{"compound": "HgCdMg2S2Se2", "space_group": "Pmm2", "system": "+3% biaxial strain in the (010) plane", "method": "DFT-LDA", "V/N [Å³ per atom]": 25.5}
{"compound": "TiSn2Se6", "space_group": "C2/m", "system": "-1% biaxial strain in the (001) plane", "method": "rVV10", "remark": "without LO-TO splitting", "ω_max(Γ) [cm⁻¹]": 246}
{"compound": "Cd2Zn4Se3Te3", "space_group": "P3m1", "method": "r2SCAN meta-GGA", "V/N [Å³ per atom]": 27.6}
{"compound": "Nb2CN", "space_group": "P6_3/mmc", "method": "BEEF-vdW", "V/N [Å³ per atom]": 11.3}
{"compound": "SnCaF6", "space_group": "P312", "method": "r2SCAN meta-GGA", "ΔHf [eV atom⁻¹]": -3.31}
{"compound": "zinc-blende cadmium selenide", "space_group": "F-43m", "method": "optB86b-vdW", "theoretical E_gap [eV]": 0.43, "lab value": "band gap = 1.7 eV (zincblende, 300 K)"}
{"compound": "Mo4S3Se3Te2", "space_group": "P3m1", "method": "rVV10", "remark": "without LO-TO splitting", "ω_max(Γ) [cm⁻¹]": 354}
{"compound": "VHf2", "space_group": "P4/nmm", "method": "r2SCAN meta-GGA", "V/N [Å³ per atom]": 19.3}
{"compound": "AuLaSe2", "space_group": "C2/m", "method": "DD-PBE0", "theoretical E_gap [eV]": 1.88}
{"compound": "TiAgZn", "space_group": "P-6m2", "method": "HSE06 hybrid DFT", "V/N [Å³ per atom]": 16.1}
{"compound": "Mg3ZnSe4", "space_group": "Cmmm", "method": "r2SCAN meta-GGA", "electron effective mass [m₀]": 0.24}
{"compound": "Ru2SrGeAs", "space_group": "I4mm", "method": "PET-OMat-S (machine-learned potential)", "ΔHf [eV atom⁻¹]": -0.57}
{"compound": "Au2AgKSe2", "space_group": "C2/m", "method": "PET-OMat-S (machine-learned potential)", "lowest ω_opt(Γ) (< 0 if imaginary) [cm⁻¹]": 30.53}
{"compound": "RbScGeBr3Cl3", "space_group": "P1", "method": "mBEEF", "V/N [Å³ per atom]": 33.7}
{"compound": "InS", "space_group": "C2/m", "method": "rVV10", "highest Γ-point phonon frequency of the simulation cell [cm⁻¹]": 285.7}
{"compound": "h-boron nitride", "system": "started as P63/mmc", "method": "GW (G₀W₀@PBE)", "theoretical E_gap [eV]": 5.63, "lab value": "band gap = 6.1 eV (h-BN)"}
{"compound": "Hf2PtAl3", "space_group": "Cmmm", "system": "on the lattice of Ti2PtAl3", "method": "TM", "density of states N(E) averaged over approximately EF ± 0.2 eV [states/eV per atom]": 0.500}
{"compound": "Al2In2Sc3Zr", "space_group": "I4mm", "method": "TPSS", "density of states N(E) averaged over approximately EF ± 0.4 eV [states/eV per atom]": 0.829}
{"compound": "La4S2TeSeH4", "space_group": "C2/m", "system": "+0.8% biaxial strain in the (001) plane", "method": "DFT (PBEsol)", "V/N [Å³ per atom]": 19.1}
{"compound": "KRbFrH3", "space_group": "C2/m", "method": "r2SCAN meta-GGA", "ΔHf [eV atom⁻¹]": -0.23}
{"compound": "zirconium(IV) sulfide (ZrS2)", "space_group": "P6_3mc", "system": "-1.5% biaxial strain in the (0001) plane", "method": "HSE06+D3", "remark": "without LO-TO splitting", "ω_max(Γ) [cm⁻¹]": 374, "lab value": "unstrained ZrS2 (P-3m1): highest zone-centre phonon = 335 cm⁻¹ (Raman at room temperature)"}
{"compound": "LaLi2S3", "space_group": "P-3m1", "method": "PET-OMat-S (machine-learned potential)", "stiffness matrix element C11 [GPa]": 78.78, "stiffness matrix element C12 [GPa]": 36.57, "stiffness matrix element C13 [GPa]": 26.08, "stiffness matrix element C33 [GPa]": 45.06, "stiffness matrix element C44 [GPa]": -28.39}
{"compound": "InPd3", "space_group": "P6_3/mmc", "method": "MS-PBEl", "density of states N(E) averaged over approximately EF ± 0.2 eV [states/eV per atom]": 0.867}
{"compound": "BeCdSSe", "space_group": "P-4m2", "method": "DFT (PBEsol)", "bulk modulus B0 [GPa]": 70}
{"compound": "Al3Zn2Ba", "space_group": "P6/mmm", "method": "DFT-LDA", "V/N [Å³ per atom]": 19.5}
{"compound": "MgO2", "space_group": "Pa-3", "method": "DFT-LDA", "ΔHf [eV atom⁻¹]": -2.05, "lab value": "formation enthalpy = -148.9 kcal/mol (298 K)"}
{"compound": "V3TiC2N2", "space_group": "I4/mmm", "system": "on the lattice of TiNb3C2N2", "method": "r2SCAN meta-GGA", "density of states N(E) averaged over approximately EF ± 0.2 eV [states/eV per atom]": 0.810}
{"compound": "wurtzite beryllia", "method": "HSE06 hybrid DFT", "V/N [Å³ per atom]": 6.8, "lab value": "volume = 6.90 Å³/atom (diffraction)"}
{"compound": "β-MnNi", "system": "+3% uniaxial strain along [111]", "method": "WC", "density of states N(E) averaged over approximately EF ± 0.2 eV [states/eV per atom]": 0.781, "average electron speed at the Fermi level [10⁵ m/s]": 3.255, "DOS spin polarization near EF [%]": -60.41, "maximum spin magnetic moment on a single atom [μ_B]": 3.499}
{"compound": "ScAl4As5", "space_group": "I-4", "method": "r2SCAN meta-GGA", "V/N [Å³ per atom]": 24.0}
{"compound": "Sc2GeSb2Te7", "space_group": "P-3m1", "system": "-1% biaxial strain in the (0001) plane", "method": "rVV10", "remark": "without LO-TO splitting", "ω_max(Γ) [cm⁻¹]": 228}
{"compound": "Al3B2As4Sb", "space_group": "R3m", "method": "DFT (PBEsol)", "theoretical E_gap [eV]": 0.00}